DFT results

formula  space group  system  method  remark  volume [Å³/atom]  lab value
monoclinic PbGe  Cm  P = 3 GPa  PBEsol  -  29  -
trigonal Zn₃Hg₂CdS₆  P3m1  -  PET-MAD-S 1.6+D3(BJ) (machine-learned potential)  -  22  -
TlAsF4  C2  -  r²SCAN  -  19  -
tetragonal ZnZr₂Mg₂  I4/mmm  -  PET-MAD-S 1.6 (machine-learned potential)  -  21  -
tetragonal ZrHf₂CN₂  I4/mmm  -  r²SCAN-L  -  12  -
ZnTi₂N MAX phase  -  ε_[11̄00] = -2.4%, uniaxial  HSE06  -  13  -
orthorhombic TaZr₃C₄  Cmmm  -  r²SCAN  -  12  -
monoclinic Zr₂SSeTe₂  Pm  -  rVV10  -  28  -
scheelite lanthanum orthoniobate  -  (001) plane strained biaxially by +1.6%  HSE06  -  14  unstrained LaNbO4 (C2/c): volume 13.95 Å³/atom (diffraction)
monoclinic GaIn₅AsPSb₄  Cm  ε_[100] = +1%, uniaxial  PET-MAD-S 1.6 (machine-learned potential)  -  31  -
monoclinic Rb₄HClBr₂  P2/m  ε_[001] = -1%, uniaxial  PBEsol  -  36  -
Pb2GeSn  Pmm2  -  HSEsol  -  34  -
tetragonal Ni₄CuRh₃  P4/mmm  -  rev-vdW-DF2  -  12  -
tetragonal Ga₃CoTi₂  P4/mmm  -  PBEsol  -  14  -
tetragonal CdIn₂Se₄ (cadmium indium selenide)  I422  -  BEEF-vdW  -  29  -
cubic AlCu₂Ru  F4̄3m  -  HSEsol  -  12  -
orthorhombic GaRuMg  Pmmm  -  PBEsol  -  18  -
orthorhombic Li₂HfO₃ (lithium metahafnate)  Cmmm  -  HSE06  -  11  -
rhombohedral CrSiTe₃ (chromium silicon tritelluride)  R3̄  ε_[11̄00] = +0.8%, uniaxial  PET-OMat-S+D3(BJ) (machine-learned potential)  -  26  -
orthorhombic Be₄Na₄AsP₃  Imm2  -  HSE12  -  17  -
rhombohedral ZnSeSC₂O₆F₆  R3  -  r²SCAN+D3(BJ)  -  13  -
orthorhombic InLi₄La  Cmmm  -  r²SCAN  -  23  -
cubic InZnPdTi  F4̄3m  -  r²SCAN+D3(BJ)-ATM+SOC  -  16  -
RuGe  Pm-3m  -  PET-OMat-S (machine-learned potential)  -  14  -
trigonal Ti₂HfSiC₄  P3m1  (0001) plane strained biaxially by +0.8%  r²SCAN+D3(BJ)-ATM  -  13  -
orthorhombic B₅PAsSb₃  Imm2  P = 1 GPa  PBEsol+D3  -  16  -
monoclinic Mg₂TiO₄ (dimagnesium titanate)  C2/m  -  PBEsol  -  12  -
rhombohedral ordered Mg₀.₅Hg₀.₅S  R3m  -  r²SCAN  -  24  -
TiCo2Al2  I4/mmm  at 2 GPa  HSE06  doubtful: it relaxed to a cell whose proportions differ from the given one's by over 8%  14  -
orthorhombic Ta₃GeC  Cmcm  -  PET-OMAD-S (machine-learned potential)  -  14  -
InPO4  I-4  -  SG4  -  18  InPO4 (Cmcm): volume 11.75 Å³/atom (diffraction)
tetragonal Nb₃Ta₂Zr  P4/mmm  -  PBEsol  -  18  -